Simulation summary

| formula | space group | system | method | remark | result | measured |
|---|---|---|---|---|---|---|
| cubic HfC | Fm-3m, no. 225 | at the lattice parameters of NbC | r2SCAN | - | DOS within ~0.2 eV of EF 0.123 states/eV per atom; direction-averaged Drude plasma frequency 3.684 eV; direction-averaged ρλ 27.57 10⁻¹⁶ Ω m² | - |
| cubic TiNiSb | F-43m, no. 216 | - | MS2 | - | DOS within ~0.2 eV of EF 0.829 states/eV per atom; average band velocity magnitude at EF 3.059 10⁵ m/s | - |
| CsCl-type LiAg | Pm-3m | +1% biaxial strain in the (110) plane | r2SCAN | - | DOS within ~0.2 eV of EF 0.276 states/eV per atom; average band velocity magnitude at EF 10.75 10⁵ m/s; direction-averaged Drude plasma frequency 7.676 eV; direction-averaged ρλ 9.902 10⁻¹⁶ Ω m²; strain energy per atom 0.534 meV/atom; average in-plane stress (tensile positive) 0.589 GPa | - |
| trigonal Hf2TaC2N | P3m1, no. 156 | - | PBEsol | - | DOS within ~0.2 eV of EF 0.270 states/eV per atom; modulus of rigidity (Hill average) 193.0 GPa; Hill Young's modulus EH 471.8 GPa; elastic tensor component C11 529.4 GPa; elastic tensor component C12 149.1 GPa; elastic tensor component C13 171.6 GPa | - |
| trigonal NbSiC2 | P3m1, no. 156 | - | PBEsol | - | DOS within ~0.2 eV of EF 0.605 states/eV per atom; average band velocity magnitude at EF 2.941 10⁵ m/s; modulus of rigidity (Hill average) 87.03 GPa; Hill Young's modulus EH 228.0 GPa; elastic tensor component C11 349.0 GPa; elastic tensor component C12 128.4 GPa | - |
| hexagonal SrCuP | P63/mmc, no. 194 | - | r2SCAN | - | DOS within ~0.2 eV of EF 0.072 states/eV per atom | - |
| hexagonal TiNbN2 | P-6m2, no. 187 | at the lattice parameters of TiMoN2 | rSCAN | - | DOS within ~0.2 eV of EF 0.580 states/eV per atom; average band velocity magnitude at EF 2.516 10⁵ m/s | - |
| cubic Li | Fm-3m, no. 225 | - | WC | - | DOS within ~0.2 eV of EF 0.490 states/eV per atom; average band velocity magnitude at EF 8.081 10⁵ m/s; direction-averaged Drude plasma frequency 6.696 eV; direction-averaged ρλ 9.368 10⁻¹⁶ Ω m² | Li (Im-3m): plasma energy = 6.4 eV (by fitting optical data) |
| cubic Laves phase LuAl2 | Fd-3m, no. 227 | - | r2SCAN | - | DOS within ~0.2 eV of EF 0.542 states/eV per atom; modulus of rigidity (Hill average) 73.46 GPa; Hill Young's modulus EH 173.7 GPa; elastic tensor component C11 200.2 GPa; elastic tensor component C12 36.68 GPa; elastic tensor component C44 68.41 GPa | - |
| MoP | P-6m2 | - | r2SCAN | - | DOS within ~0.2 eV of EF 0.372 states/eV per atom; average band velocity magnitude at EF 6.410 10⁵ m/s; direction-averaged Drude plasma frequency 5.503 eV; ωp (basal plane) 5.190 eV; Drude plasma energy ħω_p along the c axis 6.082 eV; direction-averaged ρλ 11.39 10⁻¹⁶ Ω m² | - |
| anti-rutile Ti2N | - | +2.4% (001) biaxial strain | PBE | - | DOS within ~0.2 eV of EF 0.505 states/eV per atom; strain energy per atom 18.17 meV/atom; average in-plane stress (tensile positive) 9.544 GPa | - |
| A15 W3Si | Pm-3n | - | PBEsol | - | DOS within ~0.2 eV of EF 0.431 states/eV per atom; modulus of rigidity (Hill average) 149.7 GPa; Hill Young's modulus EH 384.9 GPa; elastic tensor component C11 568.6 GPa; elastic tensor component C12 164.1 GPa; elastic tensor component C44 122.2 GPa | - |
| trigonal NiCuAl | P3m1, no. 156 | - | PBE | - | DOS within ~0.2 eV of EF 0.538 states/eV per atom; average band velocity magnitude at EF 4.876 10⁵ m/s | - |
| hexagonal KAu2 | P6/mmm, no. 191 | - | r2SCAN | - | DOS within ~0.2 eV of EF 0.194 states/eV per atom; average band velocity magnitude at EF 10.62 10⁵ m/s | - |
| white tin (Sn) | - | pressure: 2 GPa | PBEsol | - | DOS within ~0.2 eV of EF 0.452 states/eV per atom; average band velocity magnitude at EF 13.17 10⁵ m/s; direction-averaged Drude plasma frequency 9.356 eV; ωp (basal plane) 9.630 eV; Drude plasma energy ħω_p along the c axis 8.781 eV; direction-averaged ρλ 8.067 10⁻¹⁶ Ω m² | - |
| rock-salt ZrN | Fm-3m | +2.25% shear strain between [110] and [001] | PBEsol | - | DOS within ~0.2 eV of EF 0.325 states/eV per atom; average band velocity magnitude at EF 10.20 10⁵ m/s; direction-averaged Drude plasma frequency 8.833 eV; direction-averaged ρλ 6.687 10⁻¹⁶ Ω m²; strain energy per atom 2.410 meV/atom; shear stress 2.866 GPa | ZrN (Fm-3m): plasma energy = 8.07 eV (at room temperature, by spectroscopic ellipsometry, on an epitaxial film) |
| cubic AgZnN | F-43m, no. 216 | - | WC | - | DOS within ~0.2 eV of EF 0.233 states/eV per atom; average band velocity magnitude at EF 3.043 10⁵ m/s | - |
| ZrVC2 | P4/mmm | - | SCAN | - | DOS within ~0.2 eV of EF 0.452 states/eV per atom; average band velocity magnitude at EF 4.319 10⁵ m/s | - |
| B2 IrAl | Pm-3m | - | LAK | doubtful | DOS within ~0.2 eV of EF 0.240 states/eV per atom; average band velocity magnitude at EF 4.515 10⁵ m/s | - |
| tetragonal TaRhCo2 | P4/mmm, no. 123 | - | RPBE | - | DOS within ~0.2 eV of EF 0.941 states/eV per atom; average band velocity magnitude at EF 2.839 10⁵ m/s | - |
| ScCu | Pm-3m | on the lattice of YCu | AM05 | - | DOS within ~0.2 eV of EF 0.804 states/eV per atom; average band velocity magnitude at EF 4.341 10⁵ m/s | - |
| trigonal Ta2WCN2 | P3m1, no. 156 | - | PW91 | - | DOS within ~0.2 eV of EF 0.112 states/eV per atom | - |
| AlB2-type MgB2 | P6/mmm, no. 191 | - | vdW-DF-cx | - | DOS within ~0.2 eV of EF 0.237 states/eV per atom; average band velocity magnitude at EF 8.283 10⁵ m/s | - |
| hcp Hf | P63/mmc, no. 194 | pressure: 6 GPa | MS2 | - | DOS within ~0.2 eV of EF 0.720 states/eV per atom; average band velocity magnitude at EF 3.827 10⁵ m/s | - |
| beta1-Cu3Al | - | pressure: 15 GPa | LDA (VWN) | - | DOS within ~0.2 eV of EF 0.254 states/eV per atom; average band velocity magnitude at EF 11.98 10⁵ m/s | - |
| rhombohedral ZrHfN2 | R-3m, no. 166 | - | LDA | - | DOS within ~0.2 eV of EF 0.304 states/eV per atom; average band velocity magnitude at EF 8.916 10⁵ m/s | - |
| L12 Zr3Al | - | - | PBE | - | DOS within ~0.2 eV of EF 0.753 states/eV per atom; average band velocity magnitude at EF 3.210 10⁵ m/s | - |
| cubic NaIn | Fd-3m, no. 227 | +1.2% (001) biaxial strain | r2SCAN | - | DOS within ~0.2 eV of EF 0.162 states/eV per atom; average band velocity magnitude at EF 7.229 10⁵ m/s; strain energy per atom 0.845 meV/atom; average in-plane stress (tensile positive) 0.451 GPa | - |
| Heusler ScCu2In | Fm-3m | - | LDA | - | DOS within ~0.2 eV of EF 0.346 states/eV per atom; average band velocity magnitude at EF 6.168 10⁵ m/s | - |
| AgSn | P-3m1 | on the lattice of AgAl | LDA | doubtful | DOS within ~0.2 eV of EF 0.357 states/eV per atom; average band velocity magnitude at EF 10.31 10⁵ m/s | - |
| L12 ScAl3 | Pm-3m | on the lattice of ScGa3 | PBE | - | DOS within ~0.2 eV of EF 0.348 states/eV per atom | - |
| antiperovskite Ti3AlC | - | -1.5% (001) biaxial strain | PBEsol | - | DOS within ~0.2 eV of EF 0.576 states/eV per atom; direction-averaged Drude plasma frequency 3.162 eV; ωp (basal plane) 3.065 eV; Drude plasma energy ħω_p along the c axis 3.348 eV; direction-averaged ρλ 15.70 10⁻¹⁶ Ω m²; resistivity–mean free path product in the basal plane 16.60 10⁻¹⁶ Ω m² | - |